Computed values

DFT-PBEsol gives C15 TaCo2 (space group Fd-3m) a net magnetization of 0.23 Bohr magnetons per atom.

Experimentally, BaTiO3 (Amm2) has a = 3.99, b = 5.669, c = 5.682 Å (diffraction, on the paper's own axes). Experimentally, unstrained BaTiO3 (tetragonal, P4mm) has a density of 6.02 g/cm³ (calculated from crystal structure). DFT-PBE predicts that barium metatitanate (space group Amm2) (-1.5% biaxial strain in the (010) plane) has a unit-cell parameter a of 3.922 angstrom, a b of 5.845 angstrom, a unit-cell parameter c of 5.771 angstrom, a ρ of 5.853 g/cm³, an average nearest-neighbor distance of 2.061 angstrom and a shortest Ba nearest-neighbour distance of 2.755 angstrom.

r2SCAN+rVV10 gives m-zirconium(IV) oxide (remark: doubtful) a directionally averaged hole effective mass (harmonic mean) of 2.892 mₑ.

DFT-PBE gives ZrHfMo2Si4 (space group Pmm2) an enthalpy of formation of -0.35 eV atom⁻¹.

Experimentally, TaGa3 (I4/mmm) has a = 3.796, c = 8.704 Å (D022). DFT-PBEsol predicts that TiAl3-type TaGa$_{3}$ has a ρ of 10.40 g/cm³, an average nearest-neighbor distance of 2.682 angstrom, a unit-cell parameter a of 3.792 angstrom, a unit-cell parameter c of 8.658 angstrom and a ⟨d⟩ from the Ta site to its 12 NNs of 2.812 angstrom.

DFT-PBE predicts that InGaPSb (space group P3m1) has an electronic DOS in a window of about ±0.2 eV centered on the Fermi energy of 0.151 states/eV per atom and an average v$_{F}$ of 3.221 10⁵ m/s.

DFT-PBE predicts that Co1 Ni1 Si2 (space group P2$_{1}$) has a unit-cell parameter a of 4.459 angstrom, a b of 4.465 angstrom, a unit-cell parameter c of 4.469 angstrom, a ρ of 6.487 g/cm³, an average nearest-neighbor distance of 2.338 angstrom and a ∠(a, c) of the conventional cell of 90.29 deg.

As measured, unstrained MnSe (P63mc) has a volume of 24.70 Å³/atom (diffraction). DFT-PBEsol gives MnSe (space group R-3m) (-0.75% biaxial strain in the (0001) plane) a cell volume per atom of 18.5 Å3/atom.

DFT-PBEsol predicts that YScBN3 (space group Imm2) has an enthalpy of formation of -0.94 eV atom⁻¹.

SevenNet-l3i5 (machine-learned potential) gives Hf1 O8 Zr3 (space group P4/mmm) an enthalpy of formation of -3.32 eV atom⁻¹.

PBE+D3(BJ) predicts that Ag1 Bi1 Cl1 Sb1 (space group R3m) (at 1 GPa) has a cell volume per atom of 32.0 Å3/atom.

DFT-PBE gives Ge1 Pb1 (space group F$\bar{4}$3m) (+2.25% biaxial strain in the (110) plane) an electronic DOS in a window of about ±0.2 eV centered on the Fermi energy of 0.216 states/eV per atom, an average v$_{F}$ of 7.397 10⁵ m/s, a strain energy of 7.559 meV per atom and an avg. in-plane stress (+ = tension) of 1.626 GPa.

mBJ predicts that sodium chromium oxide (space group C2/m) (-1.5% biaxial strain in the (001) plane) (remark: doubtful) has an electron effective mass m* of 2.00 mₑ.

In the lab, Fe2As (Cu2Sb type, P4/nmm) shows a = 3.627, c = 5.973 Å. DFT-PBEsol predicts that Fe2As (space group P4/nmm) (no spin) has a unit-cell parameter a of 3.528 angstrom, a unit-cell parameter c of 5.677 angstrom, a ρ of 8.773 g/cm³ and an average nearest-neighbor distance of 2.296 angstrom.

DFT-HSE06 gives a 2D sheet of P1 Sb1 Se2 Te1 (on the lattice of PTeAsSe2) (remark: doubtful) an ionization potential (IP) of 4.87 eV.

DFT-HSE06 predicts that Ge2 Hg3 Mg1 Se8 (space group C2) has a calculated lowest direct bandgap of 1.326 eV.

DFT-r2SCAN gives Al2TaNbO8 (space group Pnc2) an enthalpy of formation of -3.19 eV atom⁻¹.

SevenNet-0+D3(BJ) (machine-learned potential) gives Ba1 K2 Mg1 O8 P2 (space group P$\bar{3}$m1) a G$_{VRH}$ of 44.91 GPa, a Hill Young's modulus E$_{H}$ of 113.7 GPa, an elastic stiffness coefficient c$_{11}$ of 157.5 GPa, an elastic stiffness coefficient c$_{12}$ of 65.32 GPa, an elastic stiffness coefficient c$_{13}$ of 35.09 GPa and an elastic stiffness coefficient c$_{33}$ of 147.5 GPa.

PET-OMAD-S (machine-learned potential) gives wurtzite magnesium monoxide (space group P6$_{3}$mc) an energy per atom referenced to the P42/mnm structure of -29.98 meV per atom.

LDA (VWN) predicts that Na1 Sc1 Sn1 (space group F$\bar{4}$3m) has an electronic DOS in a window of about ±0.2 eV centered on the Fermi energy of 0.260 states/eV per atom and an average v$_{F}$ of 4.048 10⁵ m/s.

DFT-r2SCAN gives Si2 Ta2 Ti1 Zr1 (space group Amm2) a cell volume per atom of 16.9 Å3/atom.

SevenNet-0 (machine-learned potential) gives C1 O4 Ti1 (space group Cmmm) an enthalpy of formation of -1.00 eV atom⁻¹.

PET-OMAD-S (machine-learned potential) predicts that a 2D sheet of Bi1 Sb3 Se1 Te5 (remark: without LO-TO splitting) has a top zone-centre optical mode of 178 cm-1.

DFT-PBE predicts that Al2 As1 P1 (space group R3m) (+1.2% biaxial strain in the (0001) plane) has a lowest zone-centre optic mode frequency (negative when imaginary) of 93.50 cm-1.

DFT-r2SCAN predicts that Ga1 In2 Sb3 (space group Cc) has a shortest Sb nearest-neighbour distance of 2.653 angstrom and a distance from antimony to the furthest atom in its first coordination sphere of 2.841 angstrom.

DFT-PBE predicts that Ir1 Si2 Ti1 (space group Pmn2$_{1}$) has a calculated energy gap of 0.00 eV.

rigid-ion Morse (force field) predicts that Mg1 O4 Si1 Zn1 (space group I2$_{1}$2$_{1}$2$_{1}$) (+1% uniaxial strain along [010]) has a cell volume per atom of 11.5 Å3/atom.

DFT (LDA) predicts that defect chalcopyrite zinc indium telluride (at 6 GPa) has an electron effective mass m* of 0.28 mₑ.

WC gives Bi2 Hf4 Li1 Na1 O12 (space group Pm) (remark: doubtful: it includes the strain energy of another functional's geometry) an enthalpy of formation of -2.75 eV atom⁻¹.

As measured, SiS2 (Ibam) has a volume of 24.96 Å³/atom (diffraction). SevenNet-0+D3(BJ) (machine-learned potential) gives orthorhombic silicon(IV) sulfide (space group Ibam) a cell volume per atom of 23.7 Å3/atom.

rev-vdW-DF2 predicts that Cu1 O4 Sn2 Zn1 (space group P4mm) has a cell volume per atom of 16.6 Å3/atom.

DFT (LDA) predicts that Cd1 Co1 O2 (space group P$\bar{4}$m2) (remark: not the ground state; without LO-TO splitting) has a top zone-centre optical mode of 501 cm-1.